Simulation summary

Task: estimate the r2SCAN result for In2GeSe (I-42d).
Answer: electronic permittivity by r2SCAN 12.81

Task: estimate the r2SCAN result for ZnAlAsS (R3m).
Answer: electronic permittivity by r2SCAN 6.76

Task: estimate the r2SCAN result for double perovskite barium magnesium tungstate.
Answer: electronic permittivity by r2SCAN 4.22

Task: estimate the r2SCAN result for half-Heusler TaRhSn.
Answer: electronic permittivity by r2SCAN 18.32

Q: What does r2SCAN give for CdBeTe2 (Pna21)?
A: The electronic permittivity by r2SCAN is 7.27.

Q: What does r2SCAN give for chalcopyrite MgSnAs2?
A: The electronic permittivity by r2SCAN is 9.91.

Task: estimate the r2SCAN result for LiSb3O8 (P21/c).
Answer: electronic permittivity by r2SCAN 3.97

Task: estimate the r2SCAN result for perovskite potassium metatantalate.
Answer: electronic permittivity by r2SCAN 4.91
When it is measured, the electronic permittivity is 4.3 (single crystal, infrared reflectivity).

Q: What does r2SCAN give for Ba7Nb4MoO20 (P3m1)?
A: The electronic permittivity by r2SCAN is 4.13.

Task: estimate the r2SCAN result for spinel Lu2CdS4.
Answer: electronic permittivity by r2SCAN 5.65

Task: estimate the r2SCAN result for calcium metaphosphate (CaP2O6) (P2_1/c).
Answer: electronic permittivity by r2SCAN 2.56

Task: estimate the r2SCAN result for Cu2HgSiTe2Se2 (P1).
Answer: electronic permittivity by r2SCAN 11.85

Q: What does r2SCAN give for InAlTe3 (Cc)?
A: The electronic permittivity by r2SCAN is 8.24.

Task: estimate the r2SCAN result for Zn5SeS4 (I-4m2).
Answer: electronic permittivity by r2SCAN 5.61

Task: estimate the r2SCAN result for dilanthanum trisulfide (La2S3) (Pnma).
Answer: electronic permittivity by r2SCAN 6.89
In the lab, La2S3 (γ, Th3P4-defect structure, I-43d) shows an electronic permittivity of 7.

Q: What does r2SCAN give for aragonite calcium carbonate (Pnma)?
A: The electronic permittivity by r2SCAN is 2.76.
Experiment gives CaCO3 (calcite, R-3c) an electronic permittivity of 2.182 (along c, extrapolated from visible refractive index, refractive index dispersion).